ScAu2 (space group I4/mmm)
functional: r2SCAN, for the best-conducting or the mean polarisation
remark: above a zero of ε1 at 1.03 eV that is too damped to count
lowest plasmon resonance energy (max-conductivity or avg. polarization): 11.40 eV

ilmenite-type NiMnO3 (space group R-3)
functional: r2SCAN+U
theoretical band gap: 2.22 eV
measured: NiMnO3 (rhombohedral, R-3): band gap = 2.2 eV (nanostructure, UV-visible absorption)